According to DFT (PBE), CoCuAl (P3m1, trigonal) has a magnetic moment of 0.3 μB/atom.

Experimentally, LaFeO3 (orthorhombic perovskite, Pnma) has a saturation moment per atom of 0.0088 μB (single crystal, in a saturating field, weak ferromagnetic moment of canted antiferromagnet, bulk). At the PBE+U level, lanthanum iron oxide (LaFeO₃) (R3m, rhombohedral) shows a magnetic moment of 0.0 μB/atom.

At the revTPSS level, Ag3Co (Imm2) (on the lattice of Ru3Co) shows a magnetic moment of 0.4 μB/atom.

According to PBE+U, GdCu9In2 (P4/mbm) has a magnetic moment of 0.0 μB/atom.

At the DFT (PBEsol) level, α-quartz-type FePO4 (P3121) (-0.5% biaxial strain in the (11-20) plane) (remark: not the ground state) shows a magnetic moment of 0.8 μB/atom.

At the DFT (PBE) level, CuSiN₂ (I4̄2d, tetragonal) (pressurized to 2.5 GPa) shows a magnetic moment of 0.2 μB/atom.

At the DFT-LDA level, IrV₂RuO₆ (R3, rhombohedral) shows a magnetic moment of 0.3 μB/atom.

At the PBE+D3(BJ) level, CuC2N2Se2 (P-1) shows a magnetic moment of 0.1 μB/atom.

At the DFT (PBE) level, IrCoAl₂ (P4/mmm, tetragonal) shows a magnetic moment of 0.1 μB/atom.

According to PBE+U, a two-dimensional crystal of VSSe (biaxially strained in plane by +0.5%) has a magnetic moment of 0.3 μB/atom.

At the PBE+U level, gamma-HMnO₂ (P2₁/c, monoclinic) (pressurized to 16 GPa) shows a magnetic moment of 0.0 μB/atom.

According to DFT (PBE), PdCrO₂ (C2/m, monoclinic) has a magnetic moment of 0.0 μB/atom.

According to r2SCAN+rVV10, Bi₂FeAlO₆ (Pmm2, orthorhombic) ((001) plane strained biaxially by +2%, remaining dimensions unchanged) (remark: not the ground state) has a magnetic moment of 0.5 μB/atom.

According to PBE+U, rutile-type cobaltous fluoride ((001)-plane biaxial strain: -1.2%) has a magnetic moment of 0.0 μB/atom.

According to DFT (PBE), CoMoSi₄ (Cmmm, orthorhombic) has a magnetic moment of 0.2 μB/atom.

When Sr2CrReO6 (Fm-3m) is measured, the saturation moment per atom is 0.129 μB (film, magnetometry). According to DFT (PBE), strontium chromium rhenium oxide (Sr₂CrReO₆) (Fm3̄m, cubic) ((001)-plane biaxial strain: -1%) (remark: doubtful) has a magnetic moment of 0.1 μB/atom.

At the DFT (PBE) level, iron orthovanadate-II shows a magnetic moment of 0.8 μB/atom.

At the DFT (r2SCAN) level, CaAlMn₂Bi₄ (Pmm2, orthorhombic) (in the unit cell of CaMgMn₂Bi₄) shows a magnetic moment of 0.0 μB/atom.

According to DFT (PBEsol), RbCuMnN₂ (P4̄m2, tetragonal) has a magnetic moment of 0.6 μB/atom.

Experimentally, unstrained NiFe (alloy, Fm-3m) has a saturation moment per atom of 1.64 μB (magnetic induction). According to DFT-LDA, L10 NiFe (P4/mmm, tetragonal) (uniaxially strained by +3% along [001]) has a magnetic moment of 1.4 μB/atom.

At the DFT (PBE) level, a two-dimensional crystal of cobaltous chloride (CoCl₂) (+1% uniaxial strain along the shortest lattice vector) shows a magnetic moment of 1.0 μB/atom.

At the PBE+D3(BJ) level, Mo₂V₂S₇Se (Pm, monoclinic) (uniaxially strained by -2% along [001]) shows a magnetic moment of 0.1 μB/atom.

At the DFT (r2SCAN) level, CoPdNi₂ (R3m, rhombohedral) shows a magnetic moment of 0.9 μB/atom.

At the AM05 level, Sb₂TaOsO₈ (I4̄, tetragonal) shows a magnetic moment of 0.1 μB/atom.

According to DFT (r2SCAN), Cu7NiO8 (R-3m) has a magnetic moment of 0.1 μB/atom.

According to WC, MnFeCo₂ (I4̄m2, tetragonal) (in the unit cell of MnFePt₂) has a magnetic moment of 0.7 μB/atom.

At the DFT (r2SCAN) level, MnCoNi2 (Pmmm) shows a magnetic moment of 1.7 μB/atom.

According to DFT (PBE), Mg₃Co₃Al₇ (P6₃/mmc, hexagonal) has a magnetic moment of 0.0 μB/atom.

According to DFT (r2SCAN), Sr₃HfMn₂O₉ (P4/mmm, tetragonal) (remark: not the ground state) has a magnetic moment of 0.4 μB/atom.

At the DFT (PBEsol) level, FeNiSbI (P3m1) shows a magnetic moment of 0.3 μB/atom.

At the DFT (PBEsol) level, HfV (P6̄m2, hexagonal) (pressurized to 20 GPa) shows a magnetic moment of 0.0 μB/atom.

At the PBE+U level, Ba2Mn2OSe2F2 (I4/mmm) (spins ferromagnetic) shows a magnetic moment of 1.1 μB/atom.